Computed values

r²SCAN run on Ca2CoGa4Ge2 (I4/mmm) finished: ΔH_f = -0.45 eV atom⁻¹
r²SCAN run on Hf3Si (I4/mmm) finished: ΔH_f = -0.27 eV atom⁻¹
r²SCAN run on CaMgAgGe2 (I-4m2) finished: ΔH_f = -0.44 eV atom⁻¹
r²SCAN run on NiPt (P1) finished: ΔH_f = -0.08 eV atom⁻¹ [measured: NiPt (P4/mmm): formation enthalpy = -19 kJ/mol (298 K, calorimetry)]
r²SCAN run on Ba2Mn2NpN6 (R-3m) finished: ΔH_f = -0.91 eV atom⁻¹
r²SCAN run on Pt8Cu2Sb (C2/m) finished: ΔH_f = -0.12 eV atom⁻¹
r²SCAN run on HfNiCu4 (F-43m) finished: ΔH_f = -0.16 eV atom⁻¹
r²SCAN run on CuCrZrS4 (P2) finished: ΔH_f = -1.17 eV atom⁻¹
r2SCAN+rVV10 run on Ba2BiSnTe5 (Cmc21) finished: ΔH_f = -1.07 eV atom⁻¹
r2SCAN+rVV10 run on Sr5Sb3F (I4/mcm) finished: ΔH_f = -1.79 eV atom⁻¹
r²SCAN run on CrFe2Zn (Cmm2) finished: ΔH_f = 0.16 eV atom⁻¹
r2SCAN+rVV10 run on Sc4NIBr4 (C2/m) finished: ΔH_f = -1.70 eV atom⁻¹